DFT results

r2SCAN+rVV10 run on Br2 Ga1 (space group C2/m, monoclinic), external pressure of 6 GPa finished: unit cell dimension a = 9.183 Å, lattice constant b = 6.650 Å, c lattice constant = 5.203 Å, density = 4.927 g/cm³, avg. NN distance rNN = 2.332 Å, shortest Br–neighbor distance in the first coordination shell = 2.288 Å; vs lab value: Br2 Ga1 (phase not stated) at ambient pressure: density = 3.471 g/cm³
r2SCAN+D3(BJ) run on C26H12Br4FeO2S12 (space group C2/c, monoclinic), biaxial ε∥ = +1%, (001) plane finished: unit cell dimension a = 39.96 Å, lattice constant b = 6.979 Å, c lattice constant = 12.84 Å, density = 2.156 g/cm³, avg. NN distance rNN = 1.402 Å, shortest H–neighbor distance in the first coordination shell = 1.080 Å; vs lab value: C26H12Br4FeO2S12 (C2/c): a = 39.69, b = 7.01, c = 13.14 Å (296.1 K, X-ray diffraction, on the paper's own axes)
HSE06 hybrid DFT run on Cu3 Nb1 S3 Se1 (space group R3m, rhombohedral) finished: unit cell dimension a = 7.992 Å, c lattice constant = 9.517 Å, density = 4.341 g/cm³, avg. NN distance rNN = 2.330 Å
r2SCAN meta-GGA run on H-type La2Si2O7, -1.6% [010] uniaxial strain finished: unit cell dimension a = 6.835 Å, lattice constant b = 6.765 Å, c lattice constant = 12.55 Å, density = 5.149 g/cm³, avg. NN distance rNN = 1.763 Å, shortest O–neighbor distance in the first coordination shell = 1.598 Å; vs lab value: La2Si2O7 (P-1): a = 6.811, b = 6.866, c = 12.502 Å (single crystal, single-crystal diffraction, on the paper's own axes); unstrained La2Si2O7 (monoclinic, P21/c): density = 4.85 g/cm³
r2SCAN meta-GGA run on Al1 Mo2 Ti3 (space group P4/mmm, tetragonal), external pressure of 4 GPa finished: unit cell dimension a = 3.205 Å, c lattice constant = 9.113 Å, density = 6.429 g/cm³, avg. NN distance rNN = 2.688 Å, shortest Al–neighbor distance in the first coordination shell = 2.783 Å, maximum first-shell Al–neighbour separation r_max = 3.205 Å
DFT (PBEsol) run on ordered Ga2S2Se0.5Te0.5 (space group C2/m, monoclinic) finished: unit cell dimension a = 10.19 Å, lattice constant b = 4.230 Å, c lattice constant = 10.21 Å, density = 5.318 g/cm³, avg. NN distance rNN = 2.553 Å, interaxial angle β in the conventional cell = 119.4 deg
HSE06+D3 run on Bi1 Br1 Po1 (space group P3m1, trigonal), +2% [11-20] uniaxial strain finished: unit cell dimension a = 4.352 Å, c lattice constant = 6.540 Å, density = 7.616 g/cm³, avg. NN distance rNN = 3.097 Å, shortest Bi–neighbor distance in the first coordination shell = 3.079 Å, maximum first-shell Bi–neighbour separation r_max = 3.136 Å
DFT (PBEsol) run on Cu2 Fe1 (space group P21/m, monoclinic) (remark: not the ground state) finished: unit cell dimension a = 3.622 Å, lattice constant b = 3.581 Å, c lattice constant = 5.554 Å, density = 8.916 g/cm³, avg. NN distance rNN = 2.487 Å, interaxial angle β in the conventional cell = 109.0 deg
HSE06+D3 run on Cl6 N1 S2 Sb1 (space group Immm, orthorhombic), external pressure of 8 GPa finished: unit cell dimension a = 6.541 Å, lattice constant b = 7.396 Å, c lattice constant = 8.336 Å, density = 3.398 g/cm³, avg. NN distance rNN = 2.074 Å, shortest Sb–neighbor distance in the first coordination shell = 2.311 Å; vs lab value: Cl6 N1 S2 Sb1 (Immm): a = 7.07, b = 7.976, c = 9.299 Å (diffraction, on the paper's own axes)
r2SCAN meta-GGA run on As2 B1 In2 Sb1 (space group Imm2, orthorhombic), +0.5% [100] uniaxial strain finished: unit cell dimension a = 4.059 Å, lattice constant b = 4.070 Å, c lattice constant = 18.19 Å, density = 5.661 g/cm³, avg. NN distance rNN = 2.463 Å, shortest As–neighbor distance in the first coordination shell = 2.308 Å
r2SCAN meta-GGA run on Co1 P2 Ru1 (space group P21/m, monoclinic), -0.5% [010] uniaxial strain finished: unit cell dimension a = 5.197 Å, lattice constant b = 3.315 Å, c lattice constant = 5.808 Å, density = 7.367 g/cm³, avg. NN distance rNN = 2.258 Å, shortest Co–neighbor distance in the first coordination shell = 2.225 Å
r2SCAN meta-GGA run on Al3 V4 (space group I4/mmm, tetragonal) finished: unit cell dimension a = 3.133 Å, c lattice constant = 20.24 Å, density = 4.758 g/cm³, avg. NN distance rNN = 2.574 Å
DFT (PBEsol) run on Ni4 Rh1 (space group I4/mmm, tetragonal), biaxial ε∥ = +2%, (001) plane finished: unit cell dimension a = 2.584 Å, c lattice constant = 16.90 Å, density = 9.939 g/cm³, avg. NN distance rNN = 2.464 Å, shortest Ni–neighbor distance in the first coordination shell = 2.431 Å, maximum first-shell Ni–neighbour separation r_max = 2.584 Å
r2SCAN+D3(BJ) run on Ag1 Br6 Cu1 Ir1 (space group R3, rhombohedral), biaxial ε∥ = -2.4%, (0001) plane finished: unit cell dimension a = 6.459 Å, c lattice constant = 18.28 Å, density = 6.361 g/cm³, avg. NN distance rNN = 2.528 Å, shortest Cu–neighbor distance in the first coordination shell = 2.586 Å, maximum first-shell Cu–neighbour separation r_max = 2.592 Å
HSE06 hybrid DFT run on B-Ta2O5, +1.5% [100] uniaxial strain finished: unit cell dimension a = 13.01 Å, lattice constant b = 4.853 Å, c lattice constant = 5.519 Å, density = 8.670 g/cm³, avg. NN distance rNN = 1.896 Å, shortest Ta–neighbor distance in the first coordination shell = 1.840 Å; vs lab value: Ta2O5 (C2/c): a = 12.785, b = 4.854, c = 5.528 Å (X-ray powder diffraction, on the paper's own axes); unstrained Ta2O5 (phase not stated): density = 7.93 g/cm³ (298 K)
r2SCAN+D3(BJ) run on Nb3 S4 Se4 Ti1 (space group P3m1, trigonal), external pressure of 6 GPa finished: unit cell dimension a = 3.341 Å, c lattice constant = 23.47 Å, density = 5.641 g/cm³, avg. NN distance rNN = 2.478 Å, shortest Ti–neighbor distance in the first coordination shell = 2.387 Å, maximum first-shell Ti–neighbour separation r_max = 2.540 Å
r2SCAN meta-GGA run on HfTiCr4 (space group Pmma), -4.5% uniaxial strain along [100] finished: unit cell dimension a = 4.692 Å, lattice constant b = 4.964 Å, c lattice constant = 7.084 Å, density = 8.744 g/cm³, avg. NN distance rNN = 2.527 Å, shortest Hf–neighbor distance in the first coordination shell = 2.809 Å
r2SCAN meta-GGA run on Cd2PtSn (space group Cmc21) finished: unit cell dimension a = 3.997 Å, lattice constant b = 9.811 Å, c lattice constant = 8.580 Å, density = 10.63 g/cm³, avg. NN distance rNN = 2.776 Å, shortest Cd–neighbor distance in the first coordination shell = 2.815 Å
r2SCAN+D3(BJ) run on Nb1 Pt3 S4 Se4 (space group P3m1, trigonal), external pressure of 1 GPa finished: unit cell dimension a = 3.587 Å, c lattice constant = 21.41 Å, density = 7.813 g/cm³, avg. NN distance rNN = 2.468 Å, Nb-site bond length averaged over the 6 nearest neighbours = 2.516 Å
r2SCAN meta-GGA run on Bi4 Sn3 (space group P-43m, cubic), external pressure of 2 GPa finished: unit cell dimension a = 6.313 Å, density = 7.868 g/cm³, avg. NN distance rNN = 2.911 Å, Bi-site bond length averaged over the 3 nearest neighbours = 2.911 Å
HSE06+D3 run on C4H16Cl6N2Pt (space group Immm, orthorhombic), external pressure of 4 GPa finished: unit cell dimension a = 6.642 Å, lattice constant b = 10.02 Å, c lattice constant = 9.327 Å, density = 2.676 g/cm³, avg. NN distance rNN = 1.366 Å, shortest C–neighbor distance in the first coordination shell = 1.083 Å
HSE06 hybrid DFT run on Al5 As4 In1 P2 (space group P3m1, trigonal), external pressure of 2 GPa finished: unit cell dimension a = 3.974 Å, c lattice constant = 19.60 Å, density = 3.787 g/cm³, avg. NN distance rNN = 2.413 Å, shortest As–neighbor distance in the first coordination shell = 2.433 Å, maximum first-shell As–neighbour separation r_max = 2.611 Å
r2SCAN meta-GGA run on V5Mo3 (space group P4/mmm) finished: unit cell dimension a = 3.049 Å, c lattice constant = 12.12 Å, density = 7.998 g/cm³, avg. NN distance rNN = 2.628 Å
r2SCAN meta-GGA run on Au6 In1 (space group R-3, rhombohedral) finished: unit cell dimension a = 12.21 Å, c lattice constant = 2.972 Å, density = 16.84 g/cm³, avg. NN distance rNN = 2.823 Å
r2SCAN+D3(BJ) run on S1 Se3 Ti1 W1 (space group C2/m, monoclinic), external pressure of 1.5 GPa finished: unit cell dimension a = 25.61 Å, lattice constant b = 3.300 Å, c lattice constant = 5.804 Å, density = 6.944 g/cm³, avg. NN distance rNN = 2.478 Å, shortest S–neighbor distance in the first coordination shell = 2.410 Å
r2SCAN meta-GGA run on L12 Au3Cu, biaxial ε∥ = +1%, (111) plane finished: unit cell dimension a = 4.022 Å, density = 16.70 g/cm³, avg. NN distance rNN = 2.822 Å, shortest Cu–neighbor distance in the first coordination shell = 2.822 Å, maximum first-shell Cu–neighbour separation r_max = 2.866 Å, strain perpendicular to the (111) plane = -1.349 %; vs lab value: unstrained Au3Cu (cP4, Pm-3m): a = 3.985 Å
HSE06 hybrid DFT run on Ca2 N3 P1 Sn1 Ti1 (space group Pm, monoclinic), biaxial ε∥ = -1.2%, (001) plane finished: unit cell dimension a = 6.081 Å, lattice constant b = 3.249 Å, c lattice constant = 6.335 Å, density = 4.541 g/cm³, avg. NN distance rNN = 2.175 Å, shortest Ca–neighbor distance in the first coordination shell = 2.391 Å
r2SCAN meta-GGA run on BaZn2Bi2 (space group I4/mmm), +1% uniaxial strain along [110] finished: unit cell dimension a = 5.075 Å, c lattice constant = 11.02 Å, density = 8.031 g/cm³, avg. NN distance rNN = 2.910 Å, shortest Bi–neighbor distance in the first coordination shell = 2.966 Å, maximum first-shell Bi–neighbour separation r_max = 2.966 Å
HSE06+D3 run on C3 S8 (space group P-1, triclinic) finished: unit cell dimension a = 4.572 Å, lattice constant b = 9.175 Å, c lattice constant = 12.06 Å, density = 1.972 g/cm³, avg. NN distance rNN = 1.732 Å; vs lab value: a = 4.42, b = 9.136, c = 11.762 Å (X-ray diffraction, on the paper's own axes)
r2SCAN meta-GGA run on Ga1 Nb2 O8 Sc1 (space group P-1, triclinic), biaxial ε∥ = +4.5%, (010) plane finished: unit cell dimension a = 4.937 Å, lattice constant b = 5.419 Å, c lattice constant = 10.50 Å, density = 5.064 g/cm³, avg. NN distance rNN = 1.962 Å, shortest Ga–neighbor distance in the first coordination shell = 2.003 Å
r2SCAN meta-GGA run on W3MoO12 (space group Pmmm), +0.8% biaxial strain in the (010) plane finished: unit cell dimension a = 3.835 Å, lattice constant b = 5.347 Å, c lattice constant = 10.85 Å, density = 6.268 g/cm³, avg. NN distance rNN = 1.906 Å, shortest W–neighbor distance in the first coordination shell = 1.905 Å
r2SCAN meta-GGA run on Pt3 V1 (space group P63/mmc, hexagonal), in the ferromagnetic phase finished: unit cell dimension a = 5.504 Å, c lattice constant = 4.489 Å, density = 17.94 g/cm³, avg. NN distance rNN = 2.716 Å